Simulation summary

We ran HSE06 on GeSi2 (space group P3m1) and found that its calculated band gap is 1.06 eV.
We ran DD-r2SCANH on Rb₂Ag₂ThO₄ (space group No. 12) (constrained to the Rb₂Na₂ThO₄ lattice) and found that its calculated band gap is 3.39 eV.
When Cs₂CaMgSb₂ (space group No. 115) (constrained to the Cs₂CaMgBi₂ lattice) is calculated with r2SCAN, the calculated band gap is 1.50 eV.
We ran HSE06 on ceria (CeO2) (space group Fm-3m) and found that its calculated band gap is 3.50 eV. As measured, CeO2 (Fm-3m) has a band gap of 3.2 eV (cubic).
We ran DD-r2SCANH on SrCa₂MgO₄ (space group No. 65) and found that its calculated band gap is 6.49 eV.
We ran PBEsol0 on GeSi7 (space group P-4m2) (+1.5% biaxial strain in the (001) plane) and found that its calculated band gap is 1.47 eV.
When Ti₄SnPN₂ (space group No. 187) is calculated with AM05, the calculated band gap is 0.00 eV.
When CdSiN2 (space group I-42d) is calculated with PBEsol, the calculated band gap is 1.77 eV.
When BaSe2S (space group P-421m) (-1% uniaxial strain along [100]) is calculated with HISS, the calculated band gap is 2.33 eV.
When Pb₂Sb₂O₄BrCl (space group No. 38) (-1.6% uniaxial deformation along [001]) is calculated with HSE06, the calculated band gap is 2.77 eV.
When Fe₆Al₃VSi₂ (space group No. 65) (+1.6% [001] uniaxial strain, lateral dimensions fixed) is calculated with SCAN+rVV10, the calculated band gap is 0.00 eV.
We ran AM05 on InGa₂P₃ (space group No. 119) ((001) plane strained biaxially by -1.5%) and found that its calculated band gap is 1.24 eV.
When HfC₂ (space group No. 191) is calculated with r2SCAN, the calculated band gap is 0.00 eV.
When LaAgMgIn₄ (space group No. 123) is calculated with HSE06, the calculated band gap is 0.00 eV.
We ran evGW@r2SCAN on B3 magnesium telluride (-1% uniaxial deformation along [001]) and found that its calculated band gap is 4.40 eV. In the lab, unstrained MgTe (F-43m) shows a band gap of 3.6 eV.
When HfTa2O4 (space group I41/amd) is calculated with r2SCAN+D3(BJ), the calculated band gap is 0.00 eV.
We ran HSE06 on SrZrN₂ (space group No. 166) and found that its calculated band gap is 1.17 eV.
When Nb₆Cr (space group No. 12) (+1% uniaxial deformation along [100]) is calculated with vdW-DF-cx, the calculated band gap is 0.00 eV.
When bulk Janus 3R-MoSSe ((0001) plane strained biaxially by +0.75%) is calculated with GAM, the calculated band gap is 0.83 eV. Experimentally, MoSSe (P3m1) has an optical gap of 1.78 eV (film, 1 layer, 0 K, photoluminescence of the neutral exciton).
When CSi4 (space group I-4m2) is calculated with HSE06, the calculated band gap is 0.00 eV. In experiments on Si0.8C0.2 (alloy, amorphous), the band gap is 2.0 eV (film, plasma-deposited from SiH4 and C2H4).
We ran HSE06 on YPdAl₂ (space group No. 63) and found that its calculated band gap is 0.00 eV.
We ran HSE06 on Cd₂HgZnSe₄ (space group No. 8) ((001) plane strained biaxially by -1.6%) and found that its calculated band gap is 1.09 eV.
When Ti₂TaNbC₄ (space group No. 10) is calculated with HSE06, the calculated band gap is 0.00 eV.
We ran r2SCAN+SOC on Cd5Sn3Se8 (space group R-3m) (+3% biaxial strain in the (0001) plane) and found that its calculated band gap is 0.00 eV.